Calculated properties

hybrid DFT (HSE06) run on AgBSe2 (110) [I-42d], 8.0 Å thick layer finished: computed smallest direct gap = 2.626 eV
DFT (r2SCAN) run on YTaN2O (010) [Pmc2_1], 12.2 Å thick layer finished: computed smallest direct gap = 2.752 eV [experiment: bulk YTaN2O (alloy, Pnma): band gap 2.1 eV (diffuse reflectance)]
HISS run on RbScTe2 [R-3m] finished: computed smallest direct gap = 2.675 eV, hole mass (harmonic mean over directions) = 0.320 m_e
hybrid DFT (HSE06) run on FrLi2As [Pmmn] finished: computed smallest direct gap = 0.941 eV, hole mass (harmonic mean over directions) = 0.412 m_e
r2SCAN+SOC run on Sc5Ga2N7 [C2/m] finished: computed smallest direct gap = 1.560 eV
HISS run on Sr2SbBr, (001) film, about 10 Å thick ({100} on the underlying cubic axes), with As for the outermost Sb finished: computed smallest direct gap = 1.889 eV
HISS+SOC run on In2HfCl2Br4 (001) [C2/m], 11.9 Å thick layer finished: computed smallest direct gap = 4.248 eV
r2SCAN+rVV10 run on double perovskite Sr2ScNbO6 (010) [P2_1/c], 8.5 Å thick layer finished: computed smallest direct gap = 3.344 eV
HSE06+D3(BJ) run on Hf2SnS5Se [Cm] finished: computed smallest direct gap = 1.861 eV
hybrid DFT (HSE06) run on Si2GeN4 (010) [P2_1/m], 5.9 Å thick layer finished: computed smallest direct gap = 2.913 eV
HISS run on B2NP [Pmn21], (100) surface, 12.9 Å film finished: computed smallest direct gap = 2.551 eV
DFT-PBEsol run on CsIBr2 (cesium dibromoiodide) [R-3m], (10-10)-oriented surface, 3.7 Å thick layer (remark: doubtful: a label or description may not fit the structure that was computed) finished: computed smallest direct gap = 2.612 eV
PBEsol+D3(BJ) run on CsAuClF2 [C2/m] finished: computed smallest direct gap = 1.306 eV
HSE06+D3 run on WMoS2Se2 [P2/m], sheet, 1 layer finished: computed smallest direct gap = 2.193 eV [experiment: WMoS2Se2 (alloy, P63/mmc): optical gap 1.74 eV (nanostructure, UV-Vis absorbance)]
hybrid DFT (HSE06) run on CsAgS3 (110) [C2/c], 10.3 Å thick layer (remark: doubtful: a label or description may not fit the structure that was computed) finished: computed smallest direct gap = 2.585 eV
optB88-vdW run on K2SnBr4 [C2/m], (100) surface, 12.4 Å film finished: computed smallest direct gap = 3.019 eV
DFT (LDA) run on Ga5As4Sb (100) [I-4m2], 8.1 Å thick layer finished: computed smallest direct gap = 0.671 eV
HISS run on Bi3SbS2Te4 [Pm], sheet, 2 layers finished: computed smallest direct gap = 0.839 eV
HSEsol run on CdZn3O4 [I-42m] finished: computed smallest direct gap = 1.781 eV [experiment: CdZn3O4 (alloy, P63mc): band gap 2.46 eV (film, near-band-edge luminescence)]
hybrid DFT (HSE06) run on CdZn4Te5 [I-4] finished: computed smallest direct gap = 1.993 eV
r2SCAN+D3(BJ) run on BaAl2Ti2O8 (10-11) [P-3], 4.1 Å thick layer finished: computed smallest direct gap = 4.715 eV
hybrid DFT (HSE06) run on SnInSbTe4 [R3m], sheet, 2 layers finished: computed smallest direct gap = 0.713 eV
hybrid DFT (HSE06) run on SrGeF6 (strontium hexafluorogermanate) [Fm-3m], (001)-oriented surface, 12.6 Å thick layer finished: computed smallest direct gap = 8.171 eV
hybrid DFT (HSE06) run on MgCdZn2Te4 [R3m] finished: computed smallest direct gap = 1.811 eV